Mn5V3 [Cmmm]
functional: DFT (PBEsol)
magnetic moment: 0.2 Bohr magnetons per atom

Ag2CuIn [#156], at 12 gigapascals
functional: r2SCAN meta-GGA
calculated band-gap energy: 0.0 eV

Nb2Mo2SeTe7 [P3m1]
functional: PBEsol+DMFT
largest long-lived d-shell local moment in the paramagnetic state: 0.284 μB
max. d-shell μ_inst: 1.805 μB
m*/m_band: 1.148

Cd5Mg2S6Se [R3m]
functional: PET-OMat-S+D3(BJ) (machine-learned potential)
modulus of rigidity (Hill average): 16.46 GPa
E_Hill: 45.00 GPa
elastic stiffness coefficient c11: 84.04 GPa
elastic stiffness coefficient c12: 45.44 GPa
elastic stiffness coefficient c13: 40.28 GPa
elastic stiffness coefficient c33: 88.98 GPa

Fe2TeSeS2 [#6]
functional: DFT (PBEsol)
DOS within ~0.2 eV of E_F: 0.227 states/eV per atom

Y2AuPd3 [#99], +1% [100] uniaxial strain
functional: DFT (PBEsol)
volume: 19 A^3/atom

Sr2Ba2Mg2P2BiSb [#8]
functional: r2SCAN meta-GGA
remark: doubtful
effective mass of electrons: 0.23 m₀

Ti3VCrN5 [R3m], +1% biaxial strain in the (0001) plane
functional: HSE06 hybrid DFT
remark: doubtful: the cell isn't fully relaxed
volume: 9 A^3/atom

MgNb2B6 [#191]
functional: RPA@r2SCAN
formation enthalpy: -0.6 eV atom⁻¹

InGa3PBi3 [#25]
functional: vdW-DF-C09
calculated band-gap energy: 0.0 eV

Cu4Al3 [#12]
functional: AM05
remark: doubtful: it includes the strain energy of another functional's geometry
formation enthalpy: -0.2 eV atom⁻¹

Rb2CaMgSb2 [#11]
functional: HSE06 hybrid DFT
mass per unit volume: 3.519 g/cc
nearest-neighbor distance averaged over all atoms: 3.265 angstrom

Hf3NbSe7Te [P3m1]
functional: rev-vdW-DF2
volume: 25 A^3/atom

CrAu2Ni [#119], -1.2% [110] uniaxial strain
functional: DFT (PBEsol)
volume: 14 A^3/atom

cubic double perovskite Ba2ZnWO6
functional: DFT (PBEsol)
volume: 13 A^3/atom
observed: volume 13.37 Å³/atom (diffraction)

F [R-3m], at 6 GPa
functional: vdW-DF2
calculated lowest direct band-gap energy E_dir: 1.247 eV

CoRu2Cu [P4/mmm]
functional: DFT (PBEsol)
magnetic moment: 0.2 Bohr magnetons per atom

NaAu3HfTe4 [P-43m], +3.6% biaxial strain in the (001) plane
functional: DFT (PBEsol)
effective mass of electrons: 0.11 m₀

BaRu2SiP [#107], -2% [001] uniaxial strain
functional: r2SCAN meta-GGA
unit cell dimension a: 4.171 angstrom
lattice constant c: 11.44 angstrom
mass per unit volume: 6.648 g/cc
nearest-neighbor distance averaged over all atoms: 2.547 angstrom
shortest Ru–neighbor distance in the first coordination shell: 2.312 angstrom
longest center-to-vertex distance in the Ru coordination polyhedron: 2.346 angstrom

Nb6AgPd3 [#38]
functional: optB88-vdW
calculated band-gap energy: 0.0 eV

SrZnGe2O6 [R-3]
functional: DFT (PBEsol)
elastic stiffness coefficient c33: 182.6 GPa
elastic stiffness coefficient c44: 26.85 GPa
polycrystalline Poisson's ratio ν (Hill average): 0.293
longitudinal wave velocity of the polycrystalline aggregate: 6.081 km/s
aggregate shear-wave velocity V_S: 3.288 km/s
θ_D^el: 462.1 K

Li4HF3 [Pm-3m], -1.5% uniaxial strain along [111]
functional: TPSSh
calculated band-gap energy: 8.4 eV

MnPdTe [#160]
functional: OFR2
DOS within ~0.4 eV of E_F: 0.164 states/eV per atom
max. atomic spin moment m_s: 4.191 μB

NpMn2 [#227]
functional: PET-OMat-S (machine-learned potential)
formation enthalpy: 0.1 eV atom⁻¹